DFT results

r2SCAN gives the (100) surface of Ca2HfO4 (P42/ncm) a surface energy of 1.0 J/m².
r2SCAN predicts that Ag4CuBr5 (R3m) has a density of 5.22 g/cm³, an energy above competing phases of 47 meV/atom and a cohesive energy of 2.60 eV/atom.
r2SCAN, from the Fermi surface gives Ta3Al (Pm-3n, #223) a mean plasma frequency of 4.60 eV.
r2SCAN gives CsCuSe2 (P21/c) a shear modulus of 13 GPa and a Young's modulus of 33 GPa.
r2SCAN predicts that the (112) surface of SrNiIn4 (Cmcm) (no spin) has a surface energy of 0.8 J/m².
Boltzmann equation in the hybrid HSE06, with Hg's mass set to 65.4 gives MgHgZn2S4 (I-42m) (temperature: 300, mass of: Hg, mass: 65.4) a mean lattice thermal conductivity at 300 K by the Boltzmann equation in HSE06, with one element's mass changed of 7.51 W/(m K), a lattice thermal conductivity in its best direction at 300 K by the Boltzmann equation in HSE06, with one element's mass changed of 7.88 W/(m K), a lattice thermal conductivity in its worst direction at 300 K by the Boltzmann equation in HSE06, with one element's mass changed of 6.77 W/(m K), a ratio of the best direction's lattice thermal conductivity to the worst's at 300 K by the Boltzmann equation in HSE06, with one element's mass changed of 1.16, a mean lattice thermal conductivity with one isotope of each element at 300 K by the Boltzmann equation in HSE06, with one element's mass changed of 7.62 W/(m K) and a mean width of the phonons, as a share of their frequency, at 300 K by the Boltzmann equation in HSE06, with one element's mass changed of 2.10 %.
r2SCAN predicts that UNi2Si2 (I4/mmm, #139) has a formation energy of -0.7 eV per atom.
r2SCAN gives SrTi2Nb2O6(101) surface (P4/mmm, #123) a surface energy of 1.6 J/m².
optB86b-vdW predicts that Ta3MoSe8 (Pm, #6) has a magnetic moment of 0.0 μB per atom.
r2SCAN gives Sc3Te4 (Cmmm, #65) a shear modulus of 34 GPa and a Young's modulus of 82 GPa.
r2SCAN with the coupling to phonons gives Pa5Hf (C2/m, #12) a Sommerfeld coefficient γ in r2SCAN of 39.83 mJ/(mol K²).
r2SCAN+rVV10 predicts that Ag4TeS5(001) surface (I4/m, #87) has a work function of 4.9 eV.
phonons alone in r2SCAN, at 300 K predicts that CaAg4Ga2 (P42/mnm) has a mean free path of electrons at 300 K in r2SCAN, with any correction for spin-orbit coupling of 9.5 nm and a phonon-limited resistivity at 300 K in r2SCAN, with any correction for spin-orbit coupling of 16.33 μΩ cm.
strained cells' levels (r2SCAN, without spin-orbit coupling) gives Cu2InGaS4 (I-42m, #121) a holes' deformation potential of 1.5 eV.
r2SCAN predicts that D019 Ti3Ga has a volume of 16 Å³ per atom. Experimentally, it has a volume of 16.54 Å³/atom (diffraction).
r2SCAN predicts that BaGdCl5(131) surface (C2/c, #15) has a surface energy of 0.3 J/m².